Computed values

| Compound | Method | Average volume per atom [Å3/atom] | measured |
|---|---|---|---|
| β-GeTe | DFT (PBE) | 27.6 | volume 26.81 Å³/atom (diffraction) |